Computed values

## cerium hexaboride [Pm-3m, No. 221]
r2SCAN meta-GGA results
Poisson's ratio (Voigt–Reuss–Hill average): 0.205
polycrystalline longitudinal elastic wave velocity vl: 8.479 km/s
polycrystalline shear wave velocity: 5.167 km/s
Debye temperature (elastic): 789.9 K
measured: Debye temperature = 747 K

## CoRh [P3m1, No. 156]
DFT-LDA results
remark: doubtful: it includes the strain energy of another functional's geometry
E_form: 0.11 eV per atom

## YSc2AlN4 [Cm]
PET-MAD-S 1.6 (machine-learned potential) results
bulk modulus K: 172 GPa

## zincblende cuprous chloride, +4.5% uniaxial deformation along [110]
PET-OMAD-S+D3(BJ) (machine-learned potential) results
cell volume per atom: 17.9 Å³/atom
measured: unstrained CuCl (F-43m): volume = 19.90 Å³/atom (diffraction)